Calculated properties

Formula, Space group, Theory, Atomic volume [Å^3/atom], measured
CsReCl4 (cesium rhenium chloride), P4/mmm, rev-vdW-DF2, 38.0, -
Zr-Pt compound Zr3Pt, Pm-3n, r2SCAN+rVV10, 19.9, -
Mg2CdSb2, P3m1, r²SCAN, 26.4, -
Pt-Cu-Al compound Pt3CuAl8, I4/mmm, r²SCAN, 16.8, -
CaSnGeO5, C2/c, HSE06, 12.9, -
monoclinic neodymium dititanate, P21, r²SCAN, 12.4, volume = 12.25 Å³/atom (diffraction)
TlAgTe2 (thallium silver telluride), I-4m2, r²SCAN, 32.9, volume = 29.23 Å³/atom (diffraction)
L12 Al3Lu, Pm-3m, r²SCAN, 18.0, -
Cs2LiVS4, Fddd, r²SCAN, 30.8, volume = 29.98 Å³/atom (diffraction)
ScWC2 (scandium tungsten carbide), P63/m, GGA-PBEsol, 10.9, -
CaHgPb, P63mc, r²SCAN, 27.9, CaHgPb (P63/mmc): volume = 25.62 Å³/atom (diffraction)
Li-Mg-Pd compound Li2MgPd, Fm-3m, r²SCAN, 15.2, -
AcPdH3, Pm-3m, r²SCAN, 12.3, -
Si6B2As4O21, P3, r²SCAN, 14.4, -
Rb2BaSnF6, R3, r²SCAN, 20.7, -
RbBF4 (rubidium tetrafluoroborate), F-43m, r²SCAN, 16.7, RbBF4 (Pnma): volume = 15.61 Å³/atom (diffraction)
MgS3 (magnesium sulfide), Fdd2, r²SCAN, 20.4, -
LaPbO2I, Cmcm, HSE06, 23.8, -
genthelvite (Be3Zn4Si3O12S), -, r²SCAN, 11.6, -
SiSeS, Pna21, r2SCAN+rVV10, 23.5, -
LiSbP2Se6, P21, r2SCAN+rVV10, 24.9, -
Er-Cd-Ga compound ErCd2Ga2, I4/mmm, r²SCAN, 20.7, -
Tc5Pt4B3 (technetium platinum boride), P3m1, r²SCAN, 12.6, -
CeCa2O2F4, P-3m1, r2SCAN+rVV10, 13.2, -
Pb4CdTe5, I4, r2SCAN+rVV10, 32.9, -
ZrIBr, P-3m1, r2SCAN+rVV10, 27.8, -
double perovskite ZnSr2TeO6, I4/m, r2SCAN+rVV10, 12.4, -
Rb3AgO (rubidium silver oxide), P63/mmc, HSE06, 39.8, -
LiAuI2, I-42m, r2SCAN+rVV10, 32.9, -
Rb3TlCl4 (rubidium thallium chloride), Im-3m, r2SCAN+rVV10, 28.7, -
GaTeI, Pnnm, optB86b-vdW, 34.5, -
tetragonal SnZnNa2S4, -, r²SCAN, 24.6, -